H<sub>2</sub>NbSbO<sub>6</sub> (R-3, No. 148) was studied in AM05, where its hole mass (harmonic mean over directions) equals 1.054 m_e. Within r²SCAN, ZnNi<sub>4</sub>La (P-6m2, No. 187) is found to have a volume of 14.6 Å³ per atom. Sn<sub>3</sub>HfO<sub>8</sub> (P-4m2, No. 115) (P = 4 GPa) was studied in GGA-PBE, where its calculated smallest direct gap equals 1.379 eV. Al2PSb (R3m) was studied in DFT-LDA, where its volume equals 24.0 Å³ per atom. cubic perovskite CsHgF3 (Pm-3m) (-1.2% biaxial strain in the (001) plane) was studied in GGA-PBE, where its volume equals 20.4 Å³ per atom. Experiment gives unstrained CsHgF3 (Pm-3m) a volume of 19.09 Å³/atom (diffraction). Within DFT-LDA, Tl<sub>2</sub>CuAgS<sub>4</sub> (I-4, No. 82) (remark: doubtful: it includes the strain energy of another functional's geometry) is found to have a formation energy of -0.28 eV per atom. Within revTPSS, Al<sub>6</sub>CuIr (P-6m2, No. 187) (P = 10 GPa) is found to have a volume of 14.2 Å³ per atom. Within DFT-LDA, cadmium bromide (CdBr<sub>2</sub>) (P-3m1, No. 164) is found to have a calculated band gap of 2.47 eV. Experimentally, CdBr2 (R-3m) has a band gap of 4.5 eV. Within PET-OMat-S (machine-learned potential), Ni<sub>3</sub>PdSiGe<sub>3</sub> (Pm, No. 6) (remark: without LO-TO splitting) is found to have a highest zone-center phonon of 373 cm⁻¹. Within GGA-PBE, SnCs<sub>2</sub>Br<sub>2</sub>I<sub>4</sub> (Imm2, No. 44) (+0.8% [001] uniaxial strain) is found to have a volume of 46.2 Å³ per atom. AlGaMo<sub>4</sub>C<sub>2</sub> (P-6m2, No. 187) was studied in optB88-vdW, where its density of states within about 0.2 eV of the Fermi level equals 0.553 states/eV per atom. Within r²SCAN, a two-dimensional (2D) nanosheet of carbon (C) (biaxial strain ε<sub>∥</sub> = -0.5%) is found to have a work function of 4.21 eV. Within GGA-PBEsol, NbZrCN (P4/mmm, No. 123) (+1.2% (001) biaxial strain) is found to have a density of states within about 0.2 eV of the Fermi level of 0.362 states/eV per atom, a mean Fermi velocity of 7.871 10⁵ m/s, an energy relative to the unstrained cell of 7.230 meV/atom and a mean in-plane stress, positive in tension of 8.472 GPa. Within GFN1-xTB (tight binding), Ga<sub>2</sub>InN<sub>3</sub> (P3m1, No. 156) (under +6.75% shear between [11-20] and [0001]) is found to have an energy relative to the unstrained cell of 6.662 meV/atom and a shear stress of 2.214 GPa. Within GGA-PBE, dhcp aluminum (under +0.75% shear between [1-100] and [11-20]) is found to have a calculated band gap of 0.00 eV. Measurements on unstrained Al (Fm-3m) find a band gap of 0 eV (a metal, no gap). SnSi4C5 (R3m) was studied in PW91, where its hole mass (harmonic mean over directions) equals 0.606 m_e.